DFT results

RPBE gives monoclinic In5GaAs6 in Cm, monoclinic (+1.5% shear strain between [001] and [010]) a computed band gap of 0.0 eV.

r2SCAN meta-GGA predicts that hexagonal ScMn6Sn6 in P6/mmm, hexagonal (spins alternating (0001) planes) has a computed band gap of 0.0 eV.

GGA-PBE predicts that monoclinic NbAlBi in Cc, monoclinic (on the lattice of NbGaBi) has a computed band gap of 0.0 eV.

GGA-PBE gives monoclinic Ta4VC5 in C2/m, monoclinic (at 3 GPa) a computed band gap of 0.0 eV.

HSE06@PBE gives monoclinic ordered Ga1.5Al0.5O3 in Cm, monoclinic (-3.6% uniaxial strain along [010]) a computed band gap of 4.3 eV. In the lab, Ga1.5Al0.5O3 (alloy, monoclinic beta, C2/m) shows a band gap of 5.15 eV (film, XPS energy loss onset).

GGA-PBEsol gives trigonal HfNbAlC in P-3m1, trigonal (+3% uniaxial strain along [0001], other dimensions held) a computed band gap of 0.0 eV.

HSE06 hybrid DFT predicts that a two-dimensional (2D) nanosheet of GeBi2Te4 (+0.5% biaxial strain in its plane) has a computed band gap of 0.7 eV.

PBE0 predicts that monoclinic ordered Ge0.5Si0.5O2 in C2, monoclinic has a computed band gap of 6.6 eV.

HSE06 hybrid DFT gives 15R-SiC a computed band gap of 2.9 eV. Measurements on it find a band gap of 2.9 eV (15R, 300 K).

DFT-LDA gives monoclinic InGaScAlO6 in Cm, monoclinic a computed band gap of 2.5 eV.

GGA-PBEsol predicts that ThPb in Pm-3m has a computed band gap of 0.0 eV.

GGA-PBEsol predicts that AgCrWS4 in P2/m has a computed band gap of 0.0 eV.